At the HSEsol level, MgZn3O4 [Cm, #8] shows a computed direct gap Eg,dir of 2.945 eV. In experiments on MgZn3O4 (alloy, P63mc), the band gap is 3.83 eV (film, optical absorption).

At the DFT (PBE) level, Sc2TiAlO6 [P4/mmm] shows a volume of 10.6 Å³ per atom.

According to DFT (PBEsol), Al3P2As [Imm2, #44] has a d_max from P to its first coordination shell of 2.379 angstrom.

According to DFT-LDA, Fe3Co4 [R-3m] has a unit-cell edge length a of 2.383 angstrom, a unit-cell parameter c of 40.94 angstrom, a crystallographic density Dx of 9.981 g/cm3 and an average nearest-neighbor distance ⟨dNN⟩ of 2.372 angstrom.

According to DFT (PBEsol), Cu2AlGaO4 [Imm2] (-1% biaxial strain in the (001) plane) has a CBM effective mass of 0.58 m₀.

According to DFT (PBEsol), MgGeO3 [R32, #155] (+2.4% isotropic strain within the (0001) plane) has a unit-cell edge length a of 5.132 angstrom, a unit-cell parameter c of 13.19 angstrom, a crystallographic density Dx of 4.800 g/cm3, an average nearest-neighbor distance ⟨dNN⟩ of 1.953 angstrom, a smallest first-neighbour distance of magnesium of 2.011 angstrom and a d_max from Mg to its first coordination shell of 2.223 angstrom. Experimentally, unstrained MgGeO3 (ilmenite, R-3) has a density of 4.97 g/cm³.

According to DFT-LDA, ReSeO6 [P6/mmm, #191] (at 1.5 GPa) has a computed band-gap energy of 0.00 eV.

At the DFT (PBEsol) level, a freestanding sheet of InSbS3 (using the BiSbS3 cell parameters) shows an average nearest-neighbor distance ⟨dNN⟩ of 2.500 angstrom, a thickness d from the bottommost to the topmost atom of 6.452 angstrom and a ⟨d⟩ from the In site to its 3 NNs of 2.475 angstrom.